Computed values

Crystal, Symmetry, System, experiment, Functional, Remark, Mean atomic volume [Å3/atom]
LaSH, P-6m2, -, -, SCAN+rVV10, -, 18.2
CrVO4-type AlPO4, -, -, AlPO4 (P3121): volume = 12.86 Å³/atom (diffraction), r2SCAN, -, 9.6
Rh3Pt4, Immm, at 4 GPa, -, r2SCAN, -, 14.5
Ti2Cu3, I4/mmm, +0.5% biaxial strain in the (001) plane, unstrained Ti2Cu3 (I4/mmm): volume = 13.77 Å³/atom (diffraction), EAM (force field), -, 14.2
Mn5Co, Cmmm, -, -, MEAM (force field), -, 12.1
RhPd8, I4/mmm, +2.25% biaxial strain in the (001) plane, -, r2SCAN, -, 15.0
C3H5N3O8, Cmc2_1, -, "volume = 10.48 Å³/atom (293 K, diffraction)", r²SCAN+D3(BJ), -, 10.0
FeIrNiGa, F-43m, -, -, PBEsol, -, 12.6
AlW8, I4/mmm, -, -, PBEsol, -, 15.6
CoAg7, Fm-3m, -, -, HSE12, not the ground state, 17.2
CoAg6Al, P4/mmm, -, -, PBEsol, -, 15.7
Si3Ge4, C2/m, at 4 GPa, -, r2SCAN, -, 20.6
ordered Ga0.5Al0.5P0.25As0.75, P3m1, -1% uniaxial strain along [0001], -, SCAN, -, 22.1
Hf4ZrNi5, P4/mmm, -, -, PET-OMat-S (machine-learned potential), -, 16.1
In5GaP3Sb3, P3m1, -, -, r2SCAN, -, 29.4
ordered ZnSn0.5Si0.5P2, I-4, -, -, rVV10+U, -, 21.4
Co2Cu7, P-31m, -, -, MACE-MPA-0 (machine-learned potential), -, 11.7
Cs2Li2ZrSe4, C222, -, -, r2SCAN, -, 32.3
Sn3SeTe2, P-3m1, -, -, r2SCAN, -, 30.5
PdAgCuO4, Imma, -0.5% biaxial strain in the (001) plane, -, MACE-MPA-0 (machine-learned potential), -, 12.4
Ba3Cu4Sb4, C2/m, at 2 GPa, -, r2SCAN, -, 25.8
laitakarite (Bi4Se3), R-3m, +2.4% uniaxial strain along [11-20], unstrained Bi4Se3 (R-3m): volume = 30.08 Å³/atom (diffraction), vdW-DF3-opt2, -, 30.6
Pt2Si, P6_3/mmc, -, Pt2Si (I4/mmm): volume = 15.49 Å³/atom (diffraction), rSCAN, -, 15.0
Bi2WO6, Aea2, -, Bi2WO6 (Pca21): volume = 13.55 Å³/atom (diffraction), r2SCAN, -, 14.0
Ti3CoPd2Ge3, Amm2, -, -, PBEsol, -, 14.6
ordered Cd0.125Hg0.875S0.625Se0.375, P3m1, -, -, Stillinger-Weber (force field), -, 26.2
NpSn3, P4/mmm, -, NpSn3 (Pm-3m): volume = 24.77 Å³/atom (diffraction), HSE06, -, 25.9
ZrNi2Sb, P6_3/mmc, -, -, PET-OMat-S (machine-learned potential), -, 16.1
AgAuGaBO4, I-4, -, -, SevenNet-l3i5 (machine-learned potential), -, 11.8
Ta2CoCu, I4/mmm, -, -, r²SCAN+rVV10, -, 14.3
FeAs, I4_1md, -, FeAs (Pnma): volume = 13.81 Å³/atom (diffraction), r2SCAN, -, 14.8
Fe2PtPd3Rh2, Pmmm, -, -, r2SCAN, -, 14.2